Q: What does r2SCAN+U give for Fe2Ba3O6 in #148?
A: The volume is 18.4 Å³ per atom.

Q: What does r2SCAN meta-GGA give for CdNaSbS3 in #15?
A: The volume is 23.6 Å³ per atom.

Q: What does optB86b-vdW give for BiTeSe4 in P2/m?
A: The volume is 27.5 Å³ per atom.

Task: estimate the r2SCAN+rVV10 result for ThLi2Te3 in #12.
Answer: volume 29.4 Å³ per atom

Q: What does r2SCAN meta-GGA give for gamma-MoBi2O6?
A: The volume is 13.9 Å³ per atom.
Experiment gives it a volume of 13.64 Å³/atom (diffraction).

Q: What does r2SCAN+rVV10 give for NbSeS in Pnma?
A: The volume is 21.1 Å³ per atom.

Task: estimate the r2SCAN+rVV10 result for Sc6Sb5Te in #12.
Answer: volume 25.1 Å³ per atom

Task: estimate the HSE06 hybrid DFT result for Li2ZnGeO4 in Pc.
Answer: volume 10.9 Å³ per atom

Q: What does r2SCAN meta-GGA give for ZnCd2Te2Se in #44?
A: The volume is 30.6 Å³ per atom.

Q: What does HSE06 hybrid DFT give for Sr2LaGaO5 in Ima2?
A: The volume is 14.8 Å³ per atom.

Q: What does r2SCAN meta-GGA give for Al5Pd6 in #2 (spin-paired calculation)?
A: The volume is 14.9 Å³ per atom.

Q: What does r2SCAN meta-GGA give for PdCoZr4 in #97?
A: The volume is 19.3 Å³ per atom.

Q: What does r2SCAN meta-GGA give for Fe7Ni5 in Cmmm?
A: The volume is 11.3 Å³ per atom.

Q: What does r2SCAN meta-GGA give for SnTi3B in #221?
A: The volume is 15.9 Å³ per atom.

Task: estimate the r2SCAN meta-GGA result for ZnPtC4N4 in #132.
Answer: volume 19.3 Å³ per atom

Task: estimate the r2SCAN meta-GGA result for Ba2GeP2 in #14.
Answer: volume 30.0 Å³ per atom

Task: estimate the r2SCAN meta-GGA result for MgNi6Si4 in P-6m2.
Answer: volume 12.0 Å³ per atom

Task: estimate the r2SCAN+rVV10 result for Zr2Ba3O7 in #139.
Answer: volume 15.9 Å³ per atom

Q: What does r2SCAN meta-GGA give for ErNaP2S6 in #2?
A: The volume is 22.4 Å³ per atom.

Task: estimate the r2SCAN+rVV10 result for CrTe5 in #10.
Answer: volume 29.3 Å³ per atom

Task: estimate the HSE06 hybrid DFT result for Ga2Ge2O7 in #15.
Answer: volume 12.2 Å³ per atom

Task: estimate the r2SCAN meta-GGA result for CoYB4 in #55.
Answer: volume 9.5 Å³ per atom

Q: What does r2SCAN meta-GGA give for epsilon-Cu3Sb in #59?
A: The volume is 14.6 Å³ per atom.

Q: What does r2SCAN meta-GGA give for Nb4PTe4 in #55?
A: The volume is 27.8 Å³ per atom.